Task: estimate the r2SCAN+rVV10 result for VSeTe (space group P3m1, No. 156).
Answer: mass density 6.100 g/cm3, mean nearest-neighbour (NN) spacing 2.568 Å, cell length a 3.551 Å, unit cell dimension c 6.421 Å and mean distance d_avg of the 6 nearest atoms from the V site 2.612 Å

Task: estimate the MACE-MPA-0 (machine-learned potential) result for CdBe3S3Se (space group Pmm2, No. 25) (+3% uniaxial strain along [100], other dimensions held).
Answer: frequency of the lowest Γ-point optical mode (negative values denote imaginary frequencies) 68.18 cm^-1

Task: estimate the MS-B86bl result for ordered AlAs0.75Sb0.25 (space group P-4m2, No. 115).
Answer: electron effective mass 0.24 mₑ

When unstrained CdS (Fm-3m) is measured, a = 5.464 Å (powder). When unstrained CdS (greenockite, hexagonal, P63mc) is measured, the density is 4.82 g/cm³.
Q: What does DFT-r2SCAN give for rock-salt CdS (space group Fm-3m, No. 225) (+2% biaxial strain in the (111) plane)?
A: The cell length a is 5.501 Å, the mass density is 5.769 g/cm3, the mean nearest-neighbour (NN) spacing is 2.751 Å, the smallest first-neighbour distance of sulfur is 2.751 Å, the first-shell S bond distance (max.) is 2.751 Å and the out-of-plane strain normal to (111) is -1.753 %.